First-principles data

pyrochlore AgSbO₃ by r2SCAN+rVV10 → mean atomic volume 13.5 A^3/atom; vs measured: volume = 13.44 Å³/atom (298 K, diffraction)
Na₁₆PdO₇ [Fm3̄m, No. 225] by r²SCAN → mean atomic volume 15.2 A^3/atom
BeGa₂S₄ [I4̄, No. 82] by r²SCAN → mean atomic volume 19.2 A^3/atom
Ti₃CO [Imm2, No. 44] by r²SCAN → mean atomic volume 11.7 A^3/atom
MgGa2Ge2O8 [P21/c] by r²SCAN → mean atomic volume 11.0 A^3/atom
Cs₃Pb₂F₇ [Pc, No. 7] by r²SCAN → mean atomic volume 23.6 A^3/atom
Ag₃CuBr₄ [Pm3̄m, No. 221] by r2SCAN+rVV10 → mean atomic volume 22.6 A^3/atom
Li2TlGe [Fm-3m] by r²SCAN → mean atomic volume 17.9 A^3/atom
defect chalcopyrite HgGa₂Se₄ [I4̄, No. 82] by r²SCAN → mean atomic volume 26.1 A^3/atom
CaY2PPo2 [P-3m1] by r2SCAN+rVV10 → mean atomic volume 28.7 A^3/atom
AgBr [Cmcm, No. 63] by r2SCAN+rVV10 → mean atomic volume 23.8 A^3/atom; vs measured: AgBr (Fm-3m): volume = 24.07 Å³/atom (diffraction)
Ti₆C₂O [P3̄1m, No. 162] by r²SCAN → mean atomic volume 12.7 A^3/atom
Hf2Pd [I4/mmm] by r²SCAN → mean atomic volume 19.3 A^3/atom; vs measured: volume = 19.48 Å³/atom (diffraction)
BaSnS₂ [Cc, No. 9] by r2SCAN+rVV10 → mean atomic volume 29.5 A^3/atom; vs measured: BaSnS2 (P21/c): volume = 28.57 Å³/atom (diffraction)
LiCa2BC2 [P42/mnm] by r²SCAN → mean atomic volume 15.4 A^3/atom
LiVMo3O12 [P1] by r2SCAN+rVV10 → mean atomic volume 11.7 A^3/atom
TlI₂ [P1̄, No. 2] by r2SCAN+rVV10 → mean atomic volume 41.4 A^3/atom
CaBi₂ [Cmcm, No. 63] by r²SCAN → mean atomic volume 31.2 A^3/atom; vs measured: volume = 30.82 Å³/atom (diffraction)
Au2BrCl [Pmma] by r2SCAN+rVV10 → mean atomic volume 26.2 A^3/atom
L12 Fe₃Al by r²SCAN → mean atomic volume 12.1 A^3/atom
YTeCl [Pmmn, No. 59] by r2SCAN+rVV10 → mean atomic volume 32.9 A^3/atom
AgBiSeS [Cc, No. 9] by r2SCAN+D4 → mean atomic volume 23.9 A^3/atom
MgGe₂As₂S₂ [R3̄m, No. 166] by r2SCAN+rVV10 → mean atomic volume 22.4 A^3/atom
MgZrS2 [P4/mmm] by r²SCAN → mean atomic volume 18.0 A^3/atom